According to HSE, RbBr (R3m) has a volume of 42 Å³ per atom. Experimentally, RbBr (Fm-3m) has a volume of 40.65 Å³/atom (diffraction).
At the rev-vdW-DF2 level, CoBr3 (C2/m) shows a volume of 24 Å³ per atom.
At the r²SCAN level, Hg2PdK2Cl8 (C2/m) shows a volume of 27 Å³ per atom.
At the GFN1-xTB (tight binding) level, In4NAs3 (P3m1) shows a volume of 25 Å³ per atom.
According to r²SCAN+D3(BJ), ScHSSe (Cmc21) (+3% biaxial strain in the (010) plane) has a volume of 22 Å³ per atom.
At the DFT-LDA level, LiNbO3-type ZnGeO3 (R3c) (-0.8% biaxial strain parallel to (11-20)) shows a volume of 9 Å³ per atom.
According to HISS, VZrHf2N4 (Pmmm) (under an applied pressure of 3 GPa) has a volume of 11 Å³ per atom.
At the PET-OMat-S (machine-learned potential) level, MgCa5Se6 (P-62m) shows a volume of 31 Å³ per atom.
According to PET-OMAD-S (machine-learned potential), InSr (P63/mmc) has a volume of 40 Å³ per atom.
According to MACE-MPA-0 (machine-learned potential), Ni2RhW (I4/mmm) has a volume of 13 Å³ per atom.
At the PET-OMat-S (machine-learned potential) level, Fe2PrC2 (I4/mmm) shows a volume of 12 Å³ per atom.
At the DFT-LDA level, cubic antiperovskite Sr3SiO (Pm-3m) shows a volume of 24 Å³ per atom. In the lab, Sr3SiO (Pnma) shows a volume of 25.54 Å³/atom (diffraction).
At the r²SCAN level, Al2Ti5C3 (R-3m) (+2% [11-20] uniaxial strain) shows a volume of 13 Å³ per atom.
According to PET-MAD-S 1.6 (machine-learned potential), Pb4SSe2Te (I-42m) has a volume of 40 Å³ per atom.
At the GGA-PBEsol level, Na2AlNiO4 (P2/m) (at 4 GPa) (remark: not the ground state) shows a volume of 9 Å³ per atom.
According to GGA-PBEsol, V3Se (I-42m) has a volume of 13 Å³ per atom.
According to PET-OMat-S (machine-learned potential), Sn3In3Pd4 (Pm) has a volume of 21 Å³ per atom.
According to PET-OMAD-S (machine-learned potential), Al2Ga2B3As7 (R3m) (-1.5% biaxial strain parallel to (0001)) has a volume of 18 Å³ per atom.
According to HSE, Pb2CaS3 (P-3m1) has a volume of 26 Å³ per atom.
At the OFR2 level, InPd7 (I4/mmm) (under an applied pressure of 7.5 GPa) shows a volume of 15 Å³ per atom.
According to SevenNet-l3i5 (machine-learned potential), ZnMgBa2N (P4/mmm) has a volume of 29 Å³ per atom.
At the PET-OMat-S (machine-learned potential) level, Al2MgSe2S2 (P-4) shows a volume of 24 Å³ per atom.
According to PET-OMat-S (machine-learned potential), GaZnRhIr (F-43m) has a volume of 14 Å³ per atom.
At the MACE-MPA-0 (machine-learned potential) level, Al2GeSe (I-42d) (under an applied pressure of 4 GPa) shows a volume of 23 Å³ per atom.
According to GGA-PBEsol, ZnSr2AsPO8 (R3m) has a volume of 13 Å³ per atom.
At the MACE-MPA-0 (machine-learned potential) level, TiIr4In3 (I4/mmm) shows a volume of 17 Å³ per atom.
According to GFN1-xTB (tight binding), W2S3 (P21/m) (+0.5% biaxial strain parallel to (001)) has a volume of 17 Å³ per atom.
According to PET-OMat-S (machine-learned potential), NiCoZr2 (Amm2) has a volume of 16 Å³ per atom.
According to MACE-MPA-0 (machine-learned potential), InS (I4/mmm) (at 1.5 GPa) has a volume of 23 Å³ per atom. In experiments on InS (Pnnm) at ambient pressure, the volume is 23.29 Å³/atom (diffraction).
At the GGA-PBEsol level, Au2Ca4O (P21/m) shows a volume of 25 Å³ per atom.
According to r²SCAN, Tl2Li2SiS6 (Cc) has a volume of 23 Å³ per atom.
At the r²SCAN level, PdRb2SSe (C2/m) (C2/m atomic arrangement with 100% mixed pairs) shows a volume of 28 Å³ per atom.